Calculated properties

TaMoSe4 (P-6m2), Nb substituting for Ta, 1 in 4 by rev-vdW-DF2 => lattice constant a 3.378 Å, lattice constant c 12.92 Å, mean distance from the doped site to its 6 nearest neighbours 2.597 Å, change in volume per atom -0.170 %
(110)-oriented cubic lithium sulfide surface, 4.0 Å film by r²SCAN => distance between the film's outermost nuclei 1.777 Å
C (Fd-3m) by HSE06@PBE => theoretical band gap 5.3 eV [experimental value: band gap 5.47 eV (diamond)]
Na8HfO6 (R-3, No. 148) by HSE06 => theoretical band gap 4.2 eV
PdTe2 (palladium ditelluride) (Pa-3, No. 205), (111) surface plane, 7.6 Å film by PBE => work function 4.8 eV
(100)-oriented LaNi2Ge2 surface (I4/mmm, No. 139), 8.3 Å film by r²SCAN (remark: doubtful: it includes the strain energy of another functional's geometry) => surface energy 1.3 J/m²
(11-20)-oriented YScInN3 surface (P3m1, No. 156), 6.7 Å film by r²SCAN => surface energy 2.1 J/m²
Pb, (0001) film, about 12 Å thick, with Na for the outermost Pb by PW91 => work function 3.1 eV